BaSrTeS [R3m] was studied in r²SCAN+rVV10 (remark: without LO-TO splitting), where its top optical phonon equals 185 cm⁻¹.

Within r²SCAN, Li2Si2O5 [Ccc2] (remark: without LO-TO splitting) is found to have a top optical phonon of 1176 cm⁻¹.

Experiment gives YMnO3 (P63cm) a highest zone-centre phonon of 685 cm⁻¹ (10 K, Raman). YMnO3 [P63cm] was studied in r²SCAN+U (remark: without LO-TO splitting), where its top optical phonon equals 755 cm⁻¹.

Tb2Cu(SO4)2(TeO3)2 [P-1] was studied in r²SCAN (remark: without LO-TO splitting), where its top optical phonon equals 1189 cm⁻¹.

Within r²SCAN, Cu2CdSiS4 [I-42m] (remark: without LO-TO splitting) is found to have a top optical phonon of 505 cm⁻¹.

CaCoTeO5 [C2/c] was studied in r²SCAN+U (remark: without LO-TO splitting), where its top optical phonon equals 788 cm⁻¹.

Cu2MoO4 [Fddd] was studied in r²SCAN (remark: without LO-TO splitting), where its top optical phonon equals 925 cm⁻¹.

Ca2BiIrO6 [P2_1/c] was studied in r²SCAN (remark: has imaginary modes; without LO-TO splitting), where its top optical phonon equals 622 cm⁻¹.